Calculated properties

Crystal  Symmetry  Case  measured  Theory  Remark  Result
C  -  nanosheet, -1.2% biaxial strain in its plane  -  GFN1-xTB (tight binding)  -  lowest optical phonon at the zone centre (negative if imaginary) 750.8 cm⁻¹
Hf3Al3C5  P63/mmc, no. 194  -  -  GGA-PBEsol  -  formation energy -0.6 eV/atom
BaBi2Te4  -  nanosheet  -  GGA-PBEsol  -  mean in-plane Young's modulus of the sheet 56.65 N/m
Ga3N2P  P3m1, no. 156  -  -  GGA-PBEsol  -  lattice constant a 3.383 Å; lattice constant c 16.93 Å; density 5.308 g/cm³; mean distance to the nearest neighbour 2.013 Å
Ga2AlB3N6  R3, no. 146  at 6 GPa  -  HSE06@PBE  -  theoretical band gap 2.6 eV
wurtzite BN  -  +1.5% uniaxial strain along [0001], other dimensions held  BN (hexagonal (h-BN), P63/mmc): smallest direct gap 6.4 eV (film, 300 K, photocurrent spectroscopy)  PBE+D3(BJ)  -  theoretical smallest direct gap 8.059 eV
Cd2LaTaN4  I-4m2  on the lattice of Ca2LaTaN4  -  GGA-PBEsol  -  density of states within about 0.2 eV of the Fermi level 0.052 states/eV per atom
CdZn4S4Te  R3m, no. 160  -  -  PBE+D3  -  theoretical band gap 0.0 eV
Au4C3  R-3m, no. 166  -  -  PBE+D3(BJ)  -  formation energy 1.7 eV/atom
SiGe  P63/mmc, no. 194  -  -  PET-OMat-S (machine-learned potential)  doubtful: it relaxed to a cell whose proportions differ from the given one's by over 8%  volume 18 Å³/atom
GeSnS3Se  P3m1  -4.5% biaxial strain in the (0001) plane, other dimensions held  -  r2SCAN+rVV10  -  energy relative to the unstrained cell 55.62 meV/atom; mean in-plane stress, positive in tension -9.825 GPa
PtNiGe2  Pmc21, no. 26  -  -  GGA-PBE  -  volume 15 Å³/atom
rock-salt NbC  -  -  zone-centre TO phonon 17 THz (zone-centre optical mode, TO and LO not distinguished)  PET-OMat-S (machine-learned potential)  without LO-TO splitting  highest zone-center phonon frequency 476 cm-1
GaAlO3  R3c  -0.5% biaxial strain in the (0001) plane  GaAlO3 (alloy, R-3c): band gap 6.45 eV (film, XPS energy-loss onset)  HSE06@PBE  -  theoretical smallest direct gap 6.149 eV
Co3NiSiGe  P3m1, no. 156  -  -  GGA-PBE  -  net magnetic moment 0.1 μB/atom
spinel Ni3O4  -  -  -  PET-OMAD-S (machine-learned potential)  -  volume 9 Å³/atom
BaLaZn2Ge2  P-6m2, no. 187  -  -  RPBE  -  density of states within about 0.2 eV of the Fermi level 0.433 states/eV per atom
PbGe9  Cm, no. 8  -  -  GGA-PBE  -  density of states within about 0.2 eV of the Fermi level 0.077 states/eV per atom
KNbS3  R3m  +0.75% uniaxial strain along [0001]  -  PET-MAD-S 1.6+D3(BJ) (machine-learned potential)  -  volume 23 Å³/atom
CdBe3S3Se  P3m1, no. 156  -  -  GLLB-SC  -  theoretical smallest direct gap 3.638 eV
MgZnO2  Pmn21, no. 31  -  -  mBJ  doubtful  hole mass (harmonic mean over directions) 1.329 m_e
YMn3V3Ge6  P6mm, no. 183  -  -  PET-OMat-S (machine-learned potential)  -  volume 15 Å³/atom
InLi7O4  C2/m  -  -  GGA-PBE  -  volume 13 Å³/atom
tetragonal perovskite BaTiO3  -  -3.6% biaxial strain in the (001) plane  unstrained BaTiO3 (tetragonal, P4mm): band gap 3.3 eV  GW (G0W0@PBE)  -  theoretical band gap 3.6 eV